Q: What does CHGNet 0.3.0 (machine-learned potential) give for monoclinic La₄B₂N₅ (space group C2/m, no. 12) (+1.6% uniaxial strain parallel to [100])?
A: The energy difference ΔE with respect to the unstrained lattice is 0.694 meV atom⁻¹ and the σ (uniaxial, tension positive) is 0.946 GPa.

Q: What does rVV10 give for orthorhombic ReMoSe₄ (space group Pmma, no. 51) (under 2 GPa)?
A: The volume is 20 Å³/atom.

Task: estimate the MACE-MPA-0 (machine-learned potential) result for tetragonal YAl₂GaN₄ (space group I4/mmm, no. 139).
Answer: lowest optical phonon frequency at Γ (imaginary shown as negative) -281.7 cm-1

As measured, Li2O (Fm-3m) has a band gap of 8.0 eV.
Task: estimate the PBE result for cubic lithium oxide (Li₂O) (space group Pn-3m, no. 224).
Answer: computed band gap 2.8 eV

Q: What does LDA give for tetragonal Ba₂TiTaO₆ (space group P4/mmm, no. 123)?
A: The ΔH_f is -3.7 eV per atom.

Task: estimate the PBEsol result for orthorhombic InAl₂Sb₃ (space group Imm2, no. 44) (remark: doubtful: it includes the strain energy of another functional's geometry).
Answer: ΔH_f -0.1 eV per atom

Task: estimate the LDA result for trigonal Na₂AgI₃ (space group P-3m1, no. 164) ((0001) in-plane biaxial strain of +1.6%).
Answer: lowest optical phonon frequency at Γ (imaginary shown as negative) 44.51 cm-1

Q: What does PBE give for GaAl2PAs2 (space group I-4m2)?
A: The bulk elastic modulus is 70 GPa.

Measurements on CdS (F-43m) find a volume of 24.81 Å³/atom (diffraction).
Task: estimate the PBE+D3(BJ) result for hexagonal cadmium sulfide (CdS) (space group P-6m2, no. 187).
Answer: volume 21 Å³/atom

Task: estimate the PBEsol result for tetragonal Mg₂GeZnS₄ (space group P4mm, no. 99).
Answer: density of states within about 0.2 eV of the Fermi energy 0.051 states/eV per atom

Task: estimate the PBEsol result for NbTaMo2 (space group Fm-3m).
Answer: density of states within about 0.2 eV of the Fermi energy 0.586 states/eV per atom and average electron speed at the Fermi level 8.035 10⁵ m/s

Q: What does rev-vdW-DF2 give for hexagonal CrTaS₄ (space group P-6m2, no. 187)?
A: The ΔH_f is -1.0 eV per atom.

Experimentally, unstrained MgO (Fm-3m) has a static permittivity of 9.64.
Task: estimate the PBE result for h-magnesium oxide ((11-20) in-plane biaxial strain of -0.8%).
Answer: static dielectric constant 7

Q: What does PBEsol give for orthorhombic ordered Ba₀.₅Ca₀.₅CuSi (space group Pmm2, no. 25)?
A: The volume is 22 Å³/atom.

Task: estimate the r²SCAN+rVV10 result for monoclinic ordered BiSbS₀.₅Te₂.₅ (space group Pm, no. 6).
Answer: computed band gap 0.4 eV

Q: What does MACE-MPA-0 (machine-learned potential) give for a sheet of gallium selenide (GaSe) (uniaxial strain ε_yy = +1.5%, y in-plane and ⊥ shortest lattice vector)?
A: The energy difference ΔE with respect to the unstrained lattice is 1.393 meV atom⁻¹ and the 2D uniaxial stress σ (positive in tension) is 0.940 N/m.

Q: What does PBEsol give for a sheet of GeVS₂Se₂ (using the TiVS₂Se₂ cell parameters) (remark: doubtful)?
A: The highest spin moment of any atom is 0.377 μ_B.

Q: What does r2SCAN give for tetragonal TaCoCuAl (space group P4mm, no. 99)?
A: The density of states within about 0.2 eV of the Fermi energy is 0.608 states/eV per atom and the average electron speed at the Fermi level is 3.642 10⁵ m/s.

Q: What does PBE give for BaSrHf2O6 (space group P4/mmm) (+2% biaxial strain in the (100) plane)?
A: The electron effective mass is 0.47 m_0.

Task: estimate the HSE06@PBE result for Al4As3Sb (space group P3m1).
Answer: computed band gap 1.2 eV

Q: What does r2SCAN give for rhombohedral PbSc₂ZrO₆ (space group R32, no. 155)?
A: The directionally averaged hole effective mass (harmonic mean) is 2.765 m_0.

Q: What does PBEsol give for trigonal PtOSe (space group P3m1, no. 156)?
A: The computed band gap is 0.0 eV.

In experiments on Al5C3N (alloy, P63/mmc), the band gap is 2.2 eV.
Task: estimate the PBEsol result for Al5C3N (space group P63mc).
Answer: computed band gap 0.7 eV

Task: estimate the r2SCAN result for orthorhombic ordered In₀.₇₅Al₀.₂₅P₀.₅As₀.₅ (space group Fmm2, no. 42) (Amm2 configuration, 50% heteroatomic pairs).
Answer: energy per atom referenced to the Pmm2 atomic arrangement -6.707 meV atom⁻¹